Calculated properties

Al5P2Sb3 (R3m, no. 160), constrained to the Ga5P2Sb3 lattice by rev-vdW-DF2 => theoretical band gap 0.37 eV
Sn4GeTe5 (I4, no. 79) by WC => theoretical band gap 0.51 eV
PbBrI (R-3m), +2% biaxial strain in the (0001) plane by rVV10 => theoretical band gap 1.93 eV
Zn2AgLa (Fm-3m, no. 225) by HSEsol+SOC => theoretical band gap 0.00 eV
SnPb3Se4 (C2/m, no. 12) by HISS => theoretical band gap 0.54 eV
Y2SbTe (R-3m) by HSE06 => theoretical band gap 0.00 eV
Mg2GeO4 (Fddd) by HSE06 => theoretical band gap 4.97 eV [experimental value: Mg2GeO4 (spinel, Fd-3m): optical gap 5.1 eV (film, spectroscopic ellipsometry)]
AgBa2 (P-3m1, no. 164) by TPSS => theoretical band gap 0.00 eV
B7N4Sb3 (I-4m2, no. 119) by HSEsol => theoretical band gap 0.00 eV
Li3N (Pm-3m, no. 221) by PBEsol => theoretical band gap 0.81 eV [experimental value: Li3N (hexagonal alpha-Li3N, P6/mmm): band gap 2.18 eV (single crystal, optical measurement)]
FrMnBr3 (P63/mmc) by DD-PBE0 (remark: not the ground state) => theoretical band gap 5.14 eV
Zn2WSc3 (P4/mmm, no. 123) by LDA => theoretical band gap 0.00 eV